Simulation summary

Q: What does rev-vdW-DF2 give for Pt5S7Se3 in P3m1?
A: The lattice parameter along the a axis is 3.638 Å, the unit cell dimension c is 24.80 Å, the D_calc is 8.397 g/cm3, the mean NN distance is 2.442 Å, the shortest bond length from S to its first coordination sphere is 2.416 Å and the longest S–neighbour distance in the first coordination sphere is 2.426 Å.

Q: What does DFT (PBEsol) give for NiAl2 in I4/mmm (+1% biaxial strain in the (001) plane)?
A: The strain component in the direction normal to (001) is -0.975 %.

Task: estimate the AM05 result for PtSn4 in Ccce (+0.75% biaxial strain in the (001) plane).
Answer: calculated Eg 0.00 eV
When unstrained PtSn4 (orthorhombic PtSn4 type, Ccce) is measured, the band gap is 0 eV (metallic, no gap).

Q: What does DFT (r2SCAN) give for Ti5NbN6 in P-3m1?
A: The average DOS within approximately ±0.4 eV of the Fermi level is 0.415 states/eV per atom.

Task: estimate the GFN1-xTB (tight binding) result for NbSi3C2Ge2 in P3m1.
Answer: average DOS within approximately ±0.2 eV of the Fermi level 0.685 states/eV per atom

Task: estimate the DFT (PBE) result for Ba2ZrTiO6 in P4mm (started as Cm).
Answer: minimum optical phonon frequency ω_min at the Γ point (imaginary modes negative) 82.28 cm^-1, ⟨ε∞⟩ 5.234, long-wavelength refractive index n∞ averaged over polarisation directions 2.288 and ne − no -0.101

Task: estimate the PBEsol+D3 result for Sn2GeSiO8 in I-4 (+1.5% biaxial strain in the (100) plane).
Answer: conduction-band effective mass 0.19 mₑ

Q: What does DFT (LDA) give for MgGeSn4O6 in P4mm?
A: The conduction-band effective mass is 0.36 mₑ.

Q: What does DFT (PBE) give for TiTaGeSi3 in C2?
A: The lattice parameter along the a axis is 4.872 Å, the cell parameter along the b axis is 8.432 Å, the unit cell dimension c is 4.973 Å, the D_calc is 7.176 g/cm3, the mean NN distance is 2.570 Å and the interaxial angle β in the conventional cell is 119.1 degrees.

Q: What does MACE-MPA-0 (machine-learned potential) give for NaAgSe in I4/mmm?
A: The atomic volume is 32.4 Å^3/atom.

Q: What does DFT (PBEsol) give for Y2NClI2 in P-4m2?
A: The atomic volume is 25.2 Å^3/atom.

Q: What does DFT (PBEsol) give for HfN in P63/mmc (+2.4% uniaxial strain along [0001], other dimensions held) (remark: doubtful)?
A: The average Fermi velocity is 5.082 10⁵ m/s.

Task: estimate the PET-OMat-S (machine-learned potential) result for Cd3Mg3S5Te in P3m1 (remark: without LO-TO splitting).
Answer: maximum zone-center phonon frequency (no LO-TO splitting) 368 cm^-1

Task: estimate the DFT (PBE) result for Hf2Si3C4Ge in R3m (+1.5% biaxial strain in the (0001) plane).
Answer: calculated Eg 0.00 eV

Q: What does DFT (PBEsol) give for Co3Ni4Cu in P3m1 (-1% biaxial strain in the (10-10) plane)?
A: The calculated Eg is 0.00 eV.

Task: estimate the DFT (PBE) result for rock-salt lanthanum phosphide in Fm-3m (-3% biaxial strain in the (001) plane).
Answer: ΔE vs. the undeformed cell 31.59 meV/atom and ⟨σ∥⟩ (tension positive) -6.526 GPa

Task: estimate the DFT (PBEsol) result for Ce2TeS in P4/mmm (-0.5% biaxial strain in the (100) plane).
Answer: atomic volume 26.3 Å^3/atom

Task: estimate the CHGNet 0.3.0 (machine-learned potential) result for WZ indium arsenide.
Answer: atomic volume 29.7 Å^3/atom
In experiments on InAs (F-43m), the volume is 27.79 Å³/atom (diffraction).

Q: What does r2SCAN+rVV10 give for Co2HfV2 in I4/mmm?
A: The average DOS within approximately ±0.2 eV of the Fermi level is 0.623 states/eV per atom.

Q: What does PET-OMat-S+D3(BJ) (machine-learned potential) give for yttrium iodide (YI3) in P-31m?
A: The atomic volume is 41.5 Å^3/atom.
When YI3 (R-3) is measured, the volume is 42.23 Å³/atom (293 K, diffraction).

Q: What does DFT (PBEsol) give for CaZnW2O8 in P2?
A: The calculated Eg is 3.24 eV.

Task: estimate the DFT (r2SCAN) result for Ru5Pt in Pmmn (-0.75% biaxial strain in the (001) plane).
Answer: atomic volume 13.7 Å^3/atom

Q: What does DFT (r2SCAN) give for rutile VO2 in P42/mnm (remark: doubtful)?
A: The average DOS within approximately ±0.2 eV of the Fermi level is 0.866 states/eV per atom.

Task: estimate the DFT (LDA) result for Sn2MgO3 in P4/nmm.
Answer: atomic volume 16.7 Å^3/atom